* CuPbSTe [R3m]: LDA volume 23.6 Å³/atom
* ordered Ga$_{0.2}$Al$_{0.8}$As [R3m]: mBJ calculated smallest direct gap 2.074 eV
* ordered Cd$_{0.5}$Hg$_{0.5}$Se [Pmn2$_{1}$]: PET-OMat-S (machine-learned potential) volume 30.4 Å³/atom
* ordered Ga$_{0.25}$Al$_{0.75}$N [P-43m], P = 16 GPa: LDA volume 9.8 Å³/atom
* Fe$_{2}$Sn [Cmmm]: PBEsol energy of formation 0.27 eV/atom
* LuLaRu$_{6}$Sn$_{4}$ [P6/mmm], P = 3 GPa: LDA net moment 0.00 μB/atom
* ordered CuIn$_{0.5}$Al$_{0.5}$Se$_{2}$ [I-4], uniaxial strain ε = +3% along [100]: GLLB-SC hole mass (harmonic mean over directions) 0.251 m_e
* ordered Hf$_{0.5}$Ti$_{0.5}$O$_{2}$ [I-4m2]: SevenNet-0 (machine-learned potential) volume 13.0 Å³/atom
* ordered Cd$_{0.75}$Zn$_{0.25}$O [P-1], atomic ordering with Cm symmetry: PBE volume 12.7 Å³/atom
* CuCdMnF$_{6}$ [P-31c]: r2SCAN net moment 0.44 μB/atom
* KCd$_{4}$As$_{3}$ [R-3m]: PBEsol volume 25.7 Å³/atom; vs lab value: volume 25.91 Å³/atom (200 K, diffraction)
* Hf$_{3}$Mo$_{2}$CrN$_{6}$ [P3m1]: SevenNet-l3i5 (machine-learned potential) (remark: not the ground state) energy of formation -0.90 eV/atom
* Li2AuSn [F-43m], at 5 GPa: PBE volume 16.3 Å³/atom; vs lab value: Li2AuSn (F-43m) at ambient pressure: volume 16.68 Å³/atom (diffraction)
* Pb4S3Se [Imm2]: rev-vdW-DF2 (remark: doubtful) mean electron mass 0.16 m_e
* VMoN2 [R-3m]: PBE (remark: doubtful) bulk modulus 322 GPa
* TaWSe$_{2}$Te$_{2}$ [P3m1]: LDA density of states within about 0.2 eV of the Fermi level 0.544 states/eV per atom